DFT results

With PBE, we obtain for niobium trisulphide-V a net magnetization of 0.00 Bohr magnetons per atom.
With HSE06+D3, we obtain for Te5O12F6 (P-3) a net magnetization of 0.00 Bohr magnetons per atom.
Calculations on Pb3TiO6 (I4mm) with rev-vdW-DF2 yield a net magnetization of 0.00 Bohr magnetons per atom.
Calculations on Sr4CdRe2O12 (R-3) with r²SCAN yield a calculated VBM–CBM gap of 2.51 eV.
With r²SCAN, we obtain for La2H2Se (P-3m1) a ρ of 5.80 g cm⁻³, an energy relative to the most stable decomposition products of -21 meV/atom, a crystal binding energy relative to isolated atoms of 4.38 eV/atom and a DOS(EF) of 0.19 per eV per atom.
Calculations on interstitial H in NaAlPo2 (I4/mcm) with r2SCAN+rVV10, against HSE06's band edges yield a depth of the donor charge transition level from the CBM of 0.53 eV, an acceptor level of interstitial hydrogen above the valence-band maximum of 0.91 eV and a depth of the defect's deepest level from the nearer band edge of 0.53 eV.
Calculations on Lu3SbS6 (R3) with r2SCAN+rVV10 yield a cell volume per atom of 23.8 Å³/atom.
With r²SCAN, we obtain for Li2VO2 (P-3m1) a site magnetic moment (max.) of 2.15 μ_B, a saturation magnetisation μ_0M_s of 0.00 T and an E(lowest non-FM order) − E(FM) of -219 meV per magnetic atom.
With r²SCAN, we obtain for the (0001) face of scandium oxide chloride (ScOCl) (R-3m) an ionization potential (semilocal DFT) of 8.25 eV and an electron affinity (semilocal DFT) of 4.24 eV.
With HSE06, we obtain for alpha-quartz GeO2 (P3121) a calculated VBM–CBM gap of 5.49 eV. Measurements on GeO2 (P3121) find a band gap of 6.6 eV (hexagonal, quartz type).
With r2SCAN+rVV10, we obtain for Ba2La3Ac3In8 (Pm-3m) a cell volume per atom of 33.4 Å³/atom.
With HSE06, we obtain for MgGe14MoO32 (Cmmm) a calculated VBM–CBM gap of 3.08 eV.
With r²SCAN, we obtain for NiAs-type VP (P63/mmc) (no spin) a ρ of 5.12 g cm⁻³, a crystal binding energy relative to isolated atoms of 4.92 eV/atom and a DOS(EF) of 0.606 per eV per atom. In the lab, VP (NiAs type, P63/mmc) shows a density of 4.7 g/cm³ (298 K).
Calculations on the ZrN/1.8 nm HfO2/0.7 nm SiO2 gate stack with 1 Zr in the cap plane, 3 N in the oxygen plane, 4 Ti in the contact plane and 2 C in the second plane with our DFT code (LDA) yield a threshold voltage Vth of -0.0685 V, a metal gate EWF of 4.14 eV and an interface separation work (W_sep) of 8.74 J/m^2.
Calculations on the (101) face of cadmium(II) chloride (CdCl2) (I41/amd) (against: Si) with r2SCAN+rVV10 yield an ionisation potential (IP) with the slab's exchange-correlation functional of 8.22 eV and an electron affinity (EA) from the exchange-correlation functional used for the slab of 4.58 eV.
With G0W0 from r2SCAN, we obtain for GeAsSe (Pnna) a calculated G₀W₀ quasiparticle band gap of 2.55 eV.
Calculations on a crystal of SnO with thallium doping of 10^15.8 per cm³, thermally annealed at 275 °C following 400 °C growth at anion share 1 under hydrogen at 10^−2.5 bar with VASP (PBEsol with hybrid band edges) (remark: hydrogen from H2 or its compound with the anion, whichever gives it the lower chemical potential) yield a log₁₀(p/cm⁻³) of 16.28, a log10 of the solubility limit in cm⁻³ of 18.85 and a supersaturation of the dopant of -0.460 eV.
Calculations on interstitial He in Zr2AlGe (Amm2) with r²SCAN yield a binding energy of a single interstitial He atom of -2.64 eV, a partial atomic volume of a single added He atom of 5.0 Å³ and a change in the cell's net magnetic moment due to a single helium interstitial of 0.00 μ_B.
Calculations on Cd2Br3 (P-3m1) with DD-RSH-CAM with spin-orbit coupling yield a calculated VBM–CBM gap of 3.29 eV.
Calculations on the WC electrode on a bilayer dielectric of 1.4-nm-thick HfO2 and 0.4-nm-thick SiO2 with 3 nitrogen atom(s) in the oxygen plane with drift-diffusion with the PBEsol barrier (HSE06 oxide band edges) yield a threshold voltage Vth of 0.149 V and a channel sheet carrier density of 12.7 10¹²/cm².
With r²SCAN, we obtain for YCoSn (Pnma) a ρ of 7.00 g cm⁻³, an energy relative to the most stable decomposition products of 66 meV/atom, a crystal binding energy relative to isolated atoms of 4.54 eV/atom and a DOS(EF) of 0.53 per eV per atom.
Calculations on CsPd3Bi2 (P-3m1) with r2SCAN+rVV10 yield an E_f of -0.36 eV/atom.
Calculations on iron(III) arsenate (FeAsO4) (I-4) with r2SCAN+U yield a cell volume per atom of 17.8 Å³/atom. As measured, FeAsO4 (P21/c) has a volume of 12.36 Å³/atom (diffraction).
With PBE, we obtain for the (10-14) face of BaCu2Ga (R-3m) a vacuum work function of 2.77 eV.
Calculations on AlGaIn2As4 grown cation-first on AlGaAsSb that is strained by +0.7% with PBEsol yield an absolute barrier strain of 1.11 %.
With our DFT code (PBEsol), we obtain for SiO2: α-quartz with 1 B added, and 1 O and 1 Si removed, in charge state −1, structure 1a5f15 a total energy change from the initial state of -4.06 eV.
With r²SCAN, we obtain for AcAuZn (P63/mmc) an E_f of -0.71 eV/atom.
Calculations on double perovskite calcium magnesium tungstate with r²SCAN yield an electronic part of the relative permittivity at the r²SCAN level of 4.09.
With VASP (PBE+U), we obtain for MnO/MgO/Mo(100) at −0.5% strain a work function of 2.28 eV, an E_ordering of 8.72 meV, a film stress of 2.43 N/m and an interface separation work (W_sep) of 2.20 J/m^2.
Calculations on a dilute solid solution of antimony in copper held at 300 °C and +0.4 GPa with PBEsol (remark: positive pressure is hydrostatic tension) yield a binding energy between a solute atom and a vacancy of 0.468 eV and a solute–vacancy exchange barrier of 0.454 eV.
With LDA, we obtain for K2HgSiO4 (C2) a cell volume per atom of 14.8 Å³/atom.
Calculations on KGeSiH (P3m1) with r2SCAN+rVV10 yield an E_f of -0.20 eV/atom.